Calculations on alpha-Ti (P63/mmc) with GGA-PBEsol yield a ρλ figure of merit for basal-plane transport of 12.36 10⁻¹⁶ Ω m² and a ρλ product along [001] of 9.866 10⁻¹⁶ Ω m².

Calculations on AlRu2Si (P4/mmm) (1 + 1 superlattice) with optB86b-vdW (remark: doubtful) yield an average DOS within approximately ±0.4 eV of the Fermi level of 0.413 states/eV per atom.

With GGA-PBEsol, we obtain for PdK2C2 (P-3m1) a low-frequency dielectric constant of 11.3.

Calculations on VTa3C2 (P3m1) with GGA-PBEsol yield a single-crystal elastic constant C33 of 491.1 GPa, a single-crystal elastic constant C44 of 115.0 GPa, a free-carrier plasma energy averaged over all directions of 2.645 eV, an in-plane Drude plasma frequency of 2.625 eV, a ρ × λ (directional average) of 30.14 10⁻¹⁶ Ω m² and a ρλ figure of merit for basal-plane transport of 28.91 10⁻¹⁶ Ω m².

With MACE-MPA-0 (machine-learned potential), we obtain for AlAs an atomic volume of 23.4 Å3/atom. When AlAs (F-43m) is measured, the volume is 22.67 Å³/atom (diffraction).

With GGA-PBE, we obtain for ZnO (F-43m) (at 6 GPa) a Voigt–Reuss–Hill shear modulus of 35.63 GPa, a polycrystalline Young's modulus (Hill) of 99.29 GPa, a single-crystal elastic constant C11 of 177.0 GPa, a single-crystal elastic constant C12 of 144.2 GPa and a single-crystal elastic constant C44 of 59.54 GPa. When ZnO (P63mc) at ambient pressure is measured, the Young's modulus is 123 GPa. When ZnO (hexagonal, P63mc) at ambient pressure is measured, the shear modulus is 45 GPa (293 K, polycrystal average from single-crystal data).

With PET-OMat-S (machine-learned potential), we obtain for AuYGe (P63mc) an E_f of -0.85 eV per atom.

Calculations on SrAl2Ge2 (P-3m1) with RPBE yield an average DOS within approximately ±0.2 eV of the Fermi level of 0.112 states/eV per atom.

With PET-OMAD-S (machine-learned potential), we obtain for alpha′-InAg3 (at 2.5 GPa) (remark: without LO-TO splitting) a maximum zone-center phonon frequency (no LO-TO splitting) of 167 cm-1.

With r²SCAN, we obtain for L12 Zn3Ti (Pm-3m) a lowest zone-centre optic mode frequency (negative when imaginary) of 146.8 cm-1.

With r²SCAN, we obtain for Ga2Au (Fm-3m) an electron-phonon coupling parameter of 0.570 and an electron mean free path λ (300 K) of 11.03 nm. As measured, it has an electron–phonon coupling constant of 0.442 (fluorite, single crystal, by McMillan's formula, from measured Tc, assuming mu* = 0.1).

With HSE, we obtain for CdMgSe2 (R-3m) a computed direct band gap of 1.707 eV.

Calculations on wurtzite MgS with LDA yield an atomic volume of 21.8 Å3/atom. In experiments on MgS (Fm-3m), the volume is 17.61 Å³/atom (diffraction).

Calculations on hexagonal CdTe with GGA-PBEsol (remark: without LO-TO splitting) yield a maximum zone-center phonon frequency (no LO-TO splitting) of 145 cm-1. Experiment gives CdTe (F-43m) a highest zone-centre phonon of 141 cm⁻¹ (Raman scattering).

With PET-OMAD-S (machine-learned potential), we obtain for zinc-blende GaSb (F-43m) (at 2 GPa) a bulk modulus of 57 GPa. Measurements on GaSb (zincblende, F-43m) at ambient pressure find a bulk modulus of 56.3 GPa.

With PET-MAD-S 1.6 (machine-learned potential), we obtain for GaInScN3 (P3m1) a lowest zone-centre optic mode frequency (negative when imaginary) of 104.8 cm-1, an average lattice thermal conductivity at 300 K of 5.511 W/m-K, a lattice contribution to the thermal conductivity normal to the c axis at 300 K of 5.589 W/m-K, a κL along the c axis at 300 K of 5.354 W/m-K and an isotopically pure lattice thermal conductivity κ_pure at 300 K, averaged over x, y and z of 5.520 W/m-K.

Calculations on LiBSiO4 (I-4) (-0.8% biaxial strain in the (001) plane) with PET-OMAD-S (machine-learned potential) yield an atomic volume of 9.4 Å3/atom. Experimentally, unstrained LiBSiO4 (I-4) has a volume of 9.29 Å³/atom (diffraction).

With GGA-PBEsol, we obtain for InTa3C (Pm-3m) an atomic volume of 16.0 Å3/atom.

Calculations on MoTi2CN2 (I4/mmm) with GGA-PBEsol yield a ρ_calc of 6.670 g/cm^3, an average nearest-neighbor distance of 2.109 Å, a unit cell dimension a of 3.005 Å, a cell length c of 12.78 Å and an average distance from the Mo site to its 6 nearest neighbors of 2.141 Å.

Calculations on AlCu2Ni (F-43m) with EAM (force field) yield a bulk modulus of 110 GPa.

Calculations on L12 Al3Sc (Pm-3m) (+2.4% biaxial strain in the (111) plane) with GGA-PBE yield an average DOS within approximately ±0.2 eV of the Fermi level of 0.356 states/eV per atom, a Fermi velocity averaged over the Fermi surface of 6.598 10⁵ m/s, a strain energy per atom of 11.09 meV per atom and an average in-plane normal stress (+ tensile, − compressive) of 4.106 GPa.

With GGA-PBEsol, we obtain for cubic Rb2S (at 6 GPa) a lowest zone-centre optic mode frequency (negative when imaginary) of 109.3 cm-1, an average high-frequency dielectric constant of 3.493, a directionally averaged long-wavelength refractive index of 1.869 and a Δn (ne − no) of 0.000.

Calculations on AlB2-type ZrB2 (P6/mmm) (-0.8% uniaxial strain along [11-20]) with r²SCAN yield an average DOS within approximately ±0.2 eV of the Fermi level of 0.092 states/eV per atom, a free-carrier plasma energy averaged over all directions of 4.524 eV, a ρ × λ (directional average) of 23.18 10⁻¹⁶ Ω m², a strain energy per atom of 1.119 meV per atom and a uniaxial tensile stress (negative in compression) of -4.443 GPa.

With LDA, we obtain for SnSi3 (Fmm2) (+1% biaxial strain in the (001) plane) an atomic volume of 24.6 Å3/atom.